First-principles data

With GGA-PBEsol, we obtain for Ag2MgS2SeSiTe (Cc, no. 9) (remark: doubtful: the gap is so narrow that the bands may be crossed or inverted) a calculated direct gap E_g,dir of 0.508 eV.
Calculations on Hf4O4TeS3 (I4mm) with LDA yield a calculated direct gap E_g,dir of 1.231 eV.
With r²SCAN, we obtain for Al5As4InP2 (Cm, no. 8) (on the lattice of InAl5P2Sb4) a calculated direct gap E_g,dir of 1.037 eV.
Calculations on In4Al2P3Sb2As (R3) (-1.5% biaxial strain in the (10-10) plane) with evGW@r²SCAN yield a calculated direct gap E_g,dir of 0.505 eV.
With DD-PBE0, we obtain for C4CoCsO4 (I-4, no. 82) a calculated direct gap E_g,dir of 6.806 eV.
In experiments on GaO4P (P3121), the band gap is 7.1 eV. With HSE, we obtain for CrVO4-type GaO4P (Cmcm, no. 63) a calculated direct gap E_g,dir of 5.567 eV.
With HSE, we obtain for SScSe (P-1, no. 2) a calculated direct gap E_g,dir of 2.052 eV.
With HSE12+SOC, we obtain for CdPb3Te4 (R-3m, no. 166) a calculated direct gap E_g,dir of 0.581 eV.